formula	space group	system	functional	V/N [Å³/atom]	experiment
MnFe2Pd3Ni6	Pm	-	MACE-MPA-0 (machine-learned potential)	13	-
tetragonal CsMn2P2	I4/mmm, #139	AFM, alternating (110) planes	PBEsol	21	CsMn2P2 (I4/mmm): volume 23.87 Å³/atom (diffraction)
hexagonal Mg2ZnO3	P6_3/mmc, #194	-	SevenNet-l3i5 (machine-learned potential)	12	-
monoclinic ordered Ga0.6Al0.4P	Cm, #8	under uniaxial strain of -2% in the [100] direction	LDA	20	-
cubic aluminum antimonide	-	-	PET-OMAD-S+D3(BJ) (machine-learned potential)	28	volume 28.86 Å³/atom (diffraction)
trigonal ordered ZnSe0.5Te0.5	P3m1, #156	-	PBE	26	-
hexagonal MoPt	P-6m2, #187	-3% isotropic strain within the (0001) plane	MEAM (force field)	15	-
YScAlN3	I4mm	-	PET-OMat-S (machine-learned potential)	12	-